Computed values

## orthorhombic O5Ta2 [Pmmn], (010) face, slab thickness = 13.1 Å
PBE results
EA: 4.5 eV
measured: O5Ta2 (phase not stated): electron affinity = 3.2 eV

## orthorhombic AlGaN2 [Pmn21], (100) face, slab thickness = 7.9 Å
PBE results
EA: 3.6 eV

## SiSSe [P3m1], sheet, 1 layer
HSE06 results
remark: doubtful
EA: 5.0 eV

## rhombohedral MgN2Sn [R3m], (11-20) face, slab thickness = 5.1 Å
PBE+D3(BJ) results
EA: 4.7 eV

## monoclinic HfS4Ti [Pc], (010) face, slab thickness = 12.4 Å
revPBE results
EA: 5.0 eV

## rhombohedral AlGaO3 [R-3], (0001) face, slab thickness = 17.9 Å
LDA results
EA: 3.5 eV

## zincblende SZn [F-43m], (110) face, slab thickness = 7.7 Å
r²SCAN results
EA: 3.3 eV
measured: electron affinity = 3.8 eV ((110) face, photoemission ionisation energy minus band gap)

## rhombohedral S2W, nanosheet, 2-layer-thick film
r²SCAN+rVV10 results
remark: doubtful
EA: 3.9 eV

## Ga4In2SSe3Te2, nanosheet
revPBE results
remark: doubtful
EA: 3.6 eV

## orthorhombic N5Ta3, (001) face, slab thickness = 15.5 Å
PBE0@PBE results
EA: 2.8 eV

## Al2O3 [R3m], (11-20) surface, 9.1 Å film
LDA results
EA: 3.8 eV
measured: Al2O3 (amorphous): electron affinity = 3 eV

## zincblende GeSi [F-43m], (110) face, hydrogen-terminated film, 11.9 Å thick
PBE results
EA: 3.5 eV